Computed values

* cubic CaZrO3 [Pm-3m]: WC cell volume per atom 13.7 Å³ per atom; vs experiment: volume = 12.99 Å³/atom (diffraction)
* Ga<sub>7</sub>P<sub>4</sub>As<sub>2</sub>Sb [R3m, rhombohedral], ε_[0001] = +0.75%, uniaxial: PBE cell volume per atom 23.0 Å³ per atom
* HfRuTiN3 [Imm2]: SevenNet-0 (machine-learned potential) cell volume per atom 10.9 Å³ per atom
* Mg3As2 [Pn-3m]: LDA cell volume per atom 23.1 Å³ per atom; vs experiment: volume = 22.70 Å³/atom (diffraction)